Computed values

DFT-PBEsol predicts that In2GaAlAs3P (Cm) (+2% biaxial strain in the (001) plane, other dimensions held) has a calculated E_g^dir of 0.262 eV.

DFT-r2SCAN gives TaRhSn (F-43m) (+4.5% biaxial strain in the (001) plane, other dimensions held) a calculated E_g^dir of 1.380 eV.

DFT-HSE06 gives BeZn₃Te₄ (beryllium zinc telluride) (P-4m2, No. 115) a calculated E_g^dir of 2.676 eV.

GW (G₀W₀@r2SCAN) gives B2 SrTe a calculated E_g^dir of 1.558 eV. In experiments on SrTe (Fm-3m), the smallest direct gap is 3.6 eV (optical spectroscopy).